Calculated properties

formula & symmetry & system & theory & remark & result & experimental value \\
\hline
CaAuAg3 & I4mm, no. 107 & - & DFT-HSE06 & - & volume per atom 22.1 Å3/atom & - \\
ZnNi2In & P63/mmc, no. 194 & - & OFR2 & - & volume per atom 13.9 Å3/atom & - \\
XeBr2 & I4/mmm, no. 139 & - & HSE06+D3 & - & theoretical direct gap E_g,dir 3.527 eV & - \\
ZrSi2-type HfGe2 & - & -1.5% (010) biaxial strain & MACE-MPA-0 (machine-learned potential) & - & frequency of the lowest Γ-point optical mode (negative values denote imaginary frequencies) 76.02 cm^-1 & - \\
β-C2H2O4 & - & pressurized to 4 GPa & QSGW & - & theoretical bandgap energy 7.70 eV & - \\
CaZnSi & Cmcm, no. 63 & - & r²SCAN+D4 & - & volume per atom 20.8 Å3/atom & - \\
SnSi2 & I41/amd, no. 141 & - & PET-MAD-S 1.6 (machine-learned potential) & - & volume per atom 24.6 Å3/atom & - \\
SrZnWO5 & C2/c & - & DFT-r2SCAN & without LO-TO splitting & highest phonon wavenumber at q = 0 (without LO–TO splitting) 925 cm^-1 & - \\
In3P2As & Pmn21, no. 31 & - & DFT-PBEsol & - & bulk modulus B_0 63 GPa & - \\
ordered InP0.75As0.25 & P3m1, no. 156 & - & PET-OMat-S (machine-learned potential) & without LO-TO splitting & highest phonon wavenumber at q = 0 (without LO–TO splitting) 311 cm^-1 & - \\
InGaAl2N4 & R-3m, no. 166 & -3% uniaxial deformation along [0001], cell otherwise fixed & DFT-r2SCAN & - & theoretical bandgap energy 2.88 eV & - \\
Li2O & Fm-3m, no. 225 & +1% uniaxial deformation along [001], cell otherwise fixed & DD-RSH-CAM & - & theoretical bandgap energy 8.82 eV & unstrained Li2O (Fm-3m): band gap = 8.0 eV \\